Calculated properties

rhombohedral CaNa2GeCl6 (space group R3, no. 146) was studied in HSEsol, where its theoretical smallest direct gap equals 4.997 eV. Within HSE06 hybrid DFT, GaAl2PBi2 (space group Imm2) is found to have a theoretical smallest direct gap of 0.196 eV. Cs2CaCd2S4 (space group C2/m) was studied in HSE06 hybrid DFT, where its theoretical smallest direct gap equals 2.998 eV. In the lab, BN (hexagonal (h-BN), P63/mmc) shows a smallest direct gap of 6.4 eV (film, 300 K, photocurrent spectroscopy). h-BN (space group P63/mmc) (+1.5% uniaxial strain along [1-100]) was studied in HSE06 hybrid DFT, where its theoretical smallest direct gap equals 5.950 eV. orthorhombic MoV2O8 (space group Cmm2, no. 35) was studied in TASK, where its theoretical smallest direct gap equals 2.021 eV. Within sX-LDA, monoclinic Al2NP (space group Cm, no. 8) (-2% uniaxial strain along [100]) is found to have a theoretical smallest direct gap of 0.594 eV. Within r2SCAN meta-GGA, monoclinic Sr4S3O (space group C2/m, no. 12) is found to have a theoretical smallest direct gap of 2.787 eV. Within HSE06 hybrid DFT, BaV2As2O11 (space group R-3m) is found to have a theoretical smallest direct gap of 1.719 eV.